When unstrained SiC (β (3C), F-43m) is measured, the thermal conductivity is 490 W/(m K) (single crystal, 300 K). PET-MAD-S 1.6 (machine-learned potential) predicts that 3C-silicon carbide [F$\bar{4}$3m] (+1.6% strain applied along the [110] axis) has a mean lattice thermal conductivity at 300 K of 445.6 W/(m K) and a mean lattice thermal conductivity at 300 K with a single isotope of each element of 505.2 W/(m K). As measured, B6As (R-3m) has a thermal conductivity of 1.2 W/(cm K) (rhombohedral) and a thermal conductivity of 1.2 W/(cm K) (single crystal, 298 K). PET-OMat-S (machine-learned potential) predicts that rhombohedral boron subarsenide [R$\bar{3}$m] has a mean lattice thermal conductivity at 300 K of 108.9 W/(m K), a lattice thermal conductivity across the c axis at 300 K of 114.8 W/(m K), a lattice thermal conductivity along the c axis at 300 K of 97.02 W/(m K) and a mean lattice thermal conductivity at 300 K with a single isotope of each element of 116.7 W/(m K). PET-OMAD-S (machine-learned potential) gives CdAs2O6 [P-31m] (+0.75% uniaxial strain along [0001]) a mean lattice thermal conductivity at 300 K of 9.155 W/(m K), a lattice thermal conductivity across the c axis at 300 K of 11.25 W/(m K), a lattice thermal conductivity along the c axis at 300 K of 4.970 W/(m K) and a mean lattice thermal conductivity at 300 K with a single isotope of each element of 9.264 W/(m K). In experiments on SnO2 (P42/mnm), the thermal conductivity is 0.295 W/(cm K) (ceramic, 314.6 K, 98 wt% SnO2, bulk density 6.62 g/cm3), the thermal conductivity is 55 W/(m K) (rutile, in the basal plane) and the thermal conductivity is 98 W/(m K) (along c, 300 K). PET-OMAD-S (machine-learned potential) predicts that rutile tin dioxide (TiO2 (rutile) type input geometry) has a mean lattice thermal conductivity at 300 K of 37.23 W/(m K), a lattice thermal conductivity across the c axis at 300 K of 30.93 W/(m K), a lattice thermal conductivity along the c axis at 300 K of 49.83 W/(m K) and a mean lattice thermal conductivity at 300 K with a single isotope of each element of 39.27 W/(m K). PET-MAD-S 1.6 (machine-learned potential) gives CaSe [P63/mmc] a mean lattice thermal conductivity at 300 K of 12.43 W/(m K), a lattice thermal conductivity across the c axis at 300 K of 8.805 W/(m K), a lattice thermal conductivity along the c axis at 300 K of 19.68 W/(m K) and a mean lattice thermal conductivity at 300 K with a single isotope of each element of 12.87 W/(m K). As measured, BP (F-43m) at ambient pressure has a thermal conductivity of 490 W/(m K) (295 K, time-domain thermoreflectance). PET-MAD-S 1.6 (machine-learned potential) gives zinc-blende boron phosphide (pressurized to 3 GPa) a mean lattice thermal conductivity at 300 K of 493.4 W/(m K) and a mean lattice thermal conductivity at 300 K with a single isotope of each element of 545.9 W/(m K). When GaAs (F-43m) is measured, the thermal conductivity is 0.45 W/(cm K) (n-type). When unstrained GaAs (F-43m) is measured, the thermal conductivity is 0.46 W/(cm K) (high resistivity). GGA-PBEsol gives zinc-blende gallium arsenide (+1.5% strain applied along the [001] axis) a mean lattice thermal conductivity at 300 K of 35.89 W/(m K), a lattice thermal conductivity across the c axis at 300 K of 35.44 W/(m K), a lattice thermal conductivity along the c axis at 300 K of 36.78 W/(m K) and a mean lattice thermal conductivity at 300 K with a single isotope of each element of 36.61 W/(m K). When GaP (F-43m) is measured, the thermal conductivity is 110 W/(m K) (300 K). GGA-PBEsol predicts that cubic gallium phosphide has a mean lattice thermal conductivity at 300 K of 102.7 W/(m K) and a mean lattice thermal conductivity at 300 K with a single isotope of each element of 115.0 W/(m K). PET-OMAD-S (machine-learned potential) predicts that NiAs-type MgSe [P63/mmc] has a mean lattice thermal conductivity at 300 K of 4.637 W/(m K), a lattice thermal conductivity across the c axis at 300 K of 4.093 W/(m K), a lattice thermal conductivity along the c axis at 300 K of 5.725 W/(m K) and a mean lattice thermal conductivity at 300 K with a single isotope of each element of 4.761 W/(m K). PET-MAD-S 1.6 (machine-learned potential) predicts that trigonal InAlPAs [P3m1] (biaxially strained by -1.2% in the (0001) plane) has a mean lattice thermal conductivity at 300 K of 35.31 W/(m K), a lattice thermal conductivity across the c axis at 300 K of 37.90 W/(m K), a lattice thermal conductivity along the c axis at 300 K of 30.15 W/(m K) and a mean lattice thermal conductivity at 300 K with a single isotope of each element of 35.40 W/(m K). PET-MAD-S 1.6+D3(BJ) (machine-learned potential) gives antifluorite Li2S [Fm-3m] a mean lattice thermal conductivity at 300 K of 17.63 W/(m K) and a mean lattice thermal conductivity at 300 K with a single isotope of each element of 18.60 W/(m K). PET-OMAD-S+D3(BJ) (machine-learned potential) predicts that antifluorite lithium telluride [Fm$\bar{3}$m] has a mean lattice thermal conductivity at 300 K of 9.871 W/(m K) and a mean lattice thermal conductivity at 300 K with a single isotope of each element of 10.65 W/(m K).